First-principles data

r2SCAN+U run on V2FeAgO7 (P-1, #2) finished: largest atomic moment = 3.98 μB, magnetisation = 0.00 T, lead of parallel spins over the best other order = -4 meV per magnetic atom
r2SCAN+rVV10 run on Sn3Ti10Sb3 (P-62m, #189) finished: largest atomic moment = 0.42 μB, magnetisation = 0.09 T, size of the spin polarisation at Fermi level = 2 %, lead of parallel spins over the best other order = 12 meV per magnetic atom
r2SCAN run on full-Heusler FeCo2Ge finished: largest atomic moment = 3.12 μB, magnetisation = 1.51 T, size of the spin polarisation at Fermi level = 100 %, lead of parallel spins over the best other order = 179 meV per magnetic atom; vs observed: saturation moment per atom 1.427 μB (polycrystal, 1.8 K, VSM)
r2SCAN run on MnCo3B4 (Pm) finished: largest atomic moment = 2.19 μB, magnetisation = 0.42 T, size of the spin polarisation at Fermi level = 64 %, lead of parallel spins over the best other order = 12 meV per magnetic atom; vs observed: Co0.75Mn0.25B (alloy, Pnma): saturation moment per atom 0.2646 μB (VSM)